Computed values

According to DFT-r2SCAN, the (010) surface of O4TiV in Pc (4.6 Å slab) has a largest atomic spin magnetic moment of 0.719 Bohr magnetons.

At the DFT (LDA) level, a nanosheet of Ag2Cl6Re in R-3 (2-layer) shows a largest atomic spin magnetic moment of 2.035 Bohr magnetons.

According to DFT-PBE, a neutral Al vacancy defect (site 3 of 5) in Al5InN6 in Cm (24 atoms per supercell) has a largest atomic spin magnetic moment of 0.757 Bohr magnetons.

According to DFT-PBEsol, a neutral As vacancy defect (site 1 of 3) in As3H2NaO9 in P-1 (30 atoms per supercell) (remark: doubtful) has a largest atomic spin magnetic moment of 0.829 Bohr magnetons.

According to DFT-PBE, CoZn4O5 in Immm has a largest atomic spin magnetic moment of 2.573 Bohr magnetons.

At the DFT-PBE level, FeNaO2 in C2/m shows a largest atomic spin magnetic moment of 3.998 Bohr magnetons. As measured, FeNaO2 (β, Pna21) has an ordered moment of 4.2 μB (for Fe, 290 K).

At the DFT-PBEsol level, Hf3O8V in C2/m shows a largest atomic spin magnetic moment of 0.804 Bohr magnetons.

According to vdW-DF-C09, Ni2O4Si in Fd-3m has a largest atomic spin magnetic moment of 1.562 Bohr magnetons. Experiment gives Ni2O4Si (Pnma) an ordered moment of 2.03 μB (for Ni, 2 K, neutron powder diffraction).